Q: What does PBEsol give for InGaNSb (space group Pm) (on the lattice of InGaNAs)?
A: The min. optical phonon freq. at Γ (imag. as negative) is 31.79 1/cm.

Q: What does MACE-MPA-0 (machine-learned potential) give for V6CO2 (space group P-31m, #162)?
A: The Voigt–Reuss–Hill shear modulus is 37.02 GPa, the VRH Young's modulus is 101.6 GPa, the elastic constant C11 is 177.7 GPa, the elastic constant C12 is 84.49 GPa, the elastic constant C13 is 129.7 GPa and the elastic constant C33 is 157.2 GPa.

Task: estimate the HSE06 result for ZrCuAg (space group P4/nmm, #129).
Answer: density of states N(E) averaged over approximately EF ± 0.2 eV 0.465 states/eV per atom

Task: estimate the HSE06 result for ScTiP (space group P4/nmm, #129).
Answer: volume 16.5 Å³/atom

Q: What does HSEsol give for Mg2Cd4S3Se3 (space group P2/m, #10)?
A: The calculated Eg^dir is 1.324 eV.

Q: What does r2SCAN give for LiNaNb2S6 (space group Pmm2, #25)?
A: The ΔHf is -1.06 eV/atom.

Q: What does PET-OMAD-S (machine-learned potential) give for GeSn4SeTe4 (space group I4mm)?
A: The ΔHf is -0.27 eV/atom.

Task: estimate the r2SCAN result for HfZrMo2Si2 (space group Cm, #8) (cell parameters taken from HfZrTa2Si2).
Answer: total EPC strength λ 0.264 and electron mean free path at room temperature 5.117 nm

Task: estimate the PET-OMAD-S (machine-learned potential) result for SiC (space group P3m1, #156) (+3% (11-20) biaxial strain).
Answer: min. optical phonon freq. at Γ (imag. as negative) 158.8 1/cm

Q: What does r2SCAN give for La2Ni3Ge (space group P-6m2, #187) (+1% (0001) biaxial strain)?
A: The lattice parameter a is 4.157 angstrom, the unit-cell edge length c is 8.133 angstrom, the mass per unit volume is 7.184 g/cm3, the average nearest-neighbor distance ⟨dNN⟩ is 2.637 angstrom, the shortest center-to-vertex distance in the La coordination polyhedron is 3.112 angstrom and the maximum distance from La to its first-shell neighbors is 3.180 angstrom.

Q: What does rev-vdW-DF2 give for AuAsS2 (space group Pm, #6)?
A: The Voigt–Reuss–Hill shear modulus is 11.81 GPa, the VRH Young's modulus is 30.49 GPa and the νH is 0.291.

Task: estimate the PBEsol result for Hf3AuCu2 (space group P4/mmm) (remark: without LO-TO splitting).
Answer: highest Γ-point phonon frequency 149 1/cm

Q: What does PBEsol give for Ba2Cu3Al (space group Cm)?
A: The calculated Eg is 0.00 eV.

Q: What does SevenNet-0 (machine-learned potential) give for LaY2HfO (space group P4/mmm, #123) (remark: doubtful: it relaxed to a cell whose proportions differ from the given one's by over 8%)?
A: The elastic constant C44 is 19.18 GPa, the νH is 0.361, the polycrystalline P-wave velocity is 3.619 km s⁻¹, the transverse acoustic velocity vT in polycrystalline form is 1.689 km s⁻¹ and the Debye temperature from elastic constants is 193.5 K.

Task: estimate the r2SCAN+SOC result for Ta4W3Al (space group Pmmm, #47).
Answer: density of states N(E) averaged over approximately EF ± 0.2 eV 0.524 states/eV per atom

Q: What does PBEsol give for ZrNi3B (space group Pm-3m, #221)?
A: The density of states N(E) averaged over approximately EF ± 0.2 eV is 0.932 states/eV per atom.

Q: What does PBEsol give for MgAg2PbS4 (space group P-42m, #111)?
A: The density of states N(E) averaged over approximately EF ± 0.2 eV is 0.223 states/eV per atom, the Voigt–Reuss–Hill shear modulus is 13.41 GPa, the VRH Young's modulus is 37.36 GPa, the elastic constant C11 is 67.60 GPa, the elastic constant C12 is 53.06 GPa and the elastic constant C13 is 53.44 GPa.

Q: What does r2SCANh give for Ag2InGaTe4 (space group I-4, #82) (under 8 GPa)?
A: The calculated Eg is 1.64 eV.
Experiment gives AgGa0.5In0.5Te2 (alloy, I-42d) a band gap of 1.12 eV (film, 295 K, optical absorption edge).

Task: estimate the PBEsol result for HgMn3STe3 (space group C2, #5).
Answer: total magnetic moment per atom 0.00 Bohr magnetons per atom

Q: What does WC give for CrB-type ZrSi (+2% (010) biaxial strain) (remark: doubtful)?
A: The average Fermi velocity is 4.119 10⁵ m/s.

Q: What does r2SCAN+D3(BJ)-ATM give for MgZrRu4 (space group F-43m)?
A: The volume is 15.9 Å³/atom.

Task: estimate the r2SCAN result for Bi2TeO6 (space group Ccce, #68).
Answer: average electron effective mass 0.52 m_0

Q: What does WC give for Y3NiAg2 (space group P4/mmm, #123) (remark: doubtful: it includes the strain energy of another functional's geometry)?
A: The ΔHf is -0.35 eV/atom.

Q: What does r2SCAN+rVV10 give for GaAlBiSb (space group Cc, #9)?
A: The volume is 30.2 Å³/atom.